{"compound": "Al2SnGeSe3S", "space_group": "Cm", "method": "DFT (r2SCAN)", "volume [Å³ per atom]": 24.3}
{"compound": "Na2PbS2", "space_group": "P-3m1", "method": "DD-r²SCANH", "theoretical band gap [eV]": 2.79}
{"compound": "SrAuIn2Ge", "space_group": "I4mm", "method": "DFT (r2SCAN)", "resistivity from phonons at 300 K (in the basal plane) [μΩ cm]": 13.52, "resistivity from phonons at 300 K (along c) [μΩ cm]": 45.27, "electron-phonon coupling constant λ": 0.314, "electrons' mean free path at 300 K [nm]": 14.54}
{"compound": "hexagonal close-packed Ti", "method": "TM", "volume [Å³ per atom]": 17.1, "experiment": "volume 17.66 Å³/atom (diffraction)"}